[DFT-r2SCAN] RbPd2Tl [R-3m]: volume = 29.3 A^3/atom
[r2SCAN+U+rVV10] Tl2V2HBr5 [Cm]: volume = 26.4 A^3/atom
[DFT-PBEsol] Ca4Ag4Cd [I4/mmm]: volume = 26.3 A^3/atom
[DFT-r2SCAN] RbNaNiP2 [Cmcm]: volume = 22.2 A^3/atom
[r2SCAN+U] Co3O4 [I222]: volume = 12.9 A^3/atom [experimental value: Co3O4 (Fd-3m): volume 9.43 Å³/atom (301 K, diffraction)]
[DFT-r2SCAN] Mg3Hf2Ta2S8 [Cm]: volume = 17.5 A^3/atom
[r2SCAN+rVV10] CsK4Br5 [I4/m]: volume = 37.6 A^3/atom
[DFT-r2SCAN] BaZn2Al2 [I4/mmm]: volume = 22.2 A^3/atom
[DFT-PBE] BiI3 [P4_2/m]: volume = 41.0 A^3/atom [experimental value: BiI3 (R-3): volume 42.23 Å³/atom (diffraction)]
[r2SCAN+rVV10] MgPdF6 [R-3]: volume = 11.6 A^3/atom [experimental value: volume 12.06 Å³/atom (diffraction)]
[r2SCANh] Ba3SnTeS7 [P6_3]: volume = 30.8 A^3/atom
[optB86b-vdW] WMo3Se4I4 [R3m]: volume = 24.1 A^3/atom
[DFT-PBE] BaFe2OS2 [Pmmn]: volume = 19.9 A^3/atom
[DFT-HSE06] MgHgO2 [R-3m]: volume = 13.4 A^3/atom
[DFT-r2SCAN] KLiTe [P4/nmm]: volume = 30.1 A^3/atom [experimental value: volume 30.12 Å³/atom (diffraction)]
[r2SCAN0] YGaF6 [Fm-3m]: volume = 16.4 A^3/atom